Calculated properties

Task: estimate the PBE result for VMnP in P4/nmm.
Answer: DOS within ~0.2 eV of EF 0.776 states/eV per atom, spin polarisation in the vicinity of the Fermi level -30.37 % and maximum spin magnetic moment on a single atom 1.508 Bohr magnetons

Task: estimate the PBEsol result for Ti₂N₂O in Cmc2₁, #36.
Answer: cell volume per atom 16.3 Å³ per atom

Task: estimate the HSE06 result for polar orthorhombic ZrO₂.
Answer: theoretical bandgap 5.60 eV
Experiment gives ZrO2 (P21/c) a band gap of 5.5 eV.

Task: estimate the r2SCAN result for HfNbAlC in P3m1, #156.
Answer: formation enthalpy -0.72 eV per atom

Task: estimate the PET-OMat-S (machine-learned potential) result for Au₂NiIn in Pmmm, #47.
Answer: Voigt–Reuss–Hill shear modulus 28.58 GPa, Hill-averaged Young's modulus 79.72 GPa, VRH Poisson's ratio 0.395, polycrystalline longitudinal sound velocity 3.433 km s⁻¹, shear sound speed (polycrystalline) 1.431 km s⁻¹ and Debye temperature ΘD from the average sound velocity 187.9 K

Task: estimate the PBE result for hcp Cr (remark: doubtful).
Answer: energy relative to bcc 407.2 meV per atom

Q: What does r²SCAN+D4 give for MgAu₂SiS₄ in Pmn2₁, #31 (remark: doubtful)?
A: The hole conductivity effective mass (directional harmonic mean) is 0.688 m0.

Q: What does WC give for Co₃Pt₂Si₁₀ in I4/mmm, #139?
A: The cell volume per atom is 14.0 Å³ per atom.

Task: estimate the PBEsol result for an isolated sheet of ScSbTe₃.
Answer: electron affinity χ 4.87 eV

Q: What does PBEsol give for Ni₂Cu₃Al₂ in R3m, #160 (-3% biaxial strain in the (0001) plane)?
A: The DOS within ~0.2 eV of EF is 0.492 states/eV per atom.

Q: What does PBEsol give for L12 PtCu₃ (at 5 GPa)?
A: The cell volume per atom is 12.0 Å³ per atom.

Q: What does PBE give for BaBi₂ in P6/mmm, #191?
A: The cell volume per atom is 39.9 Å³ per atom.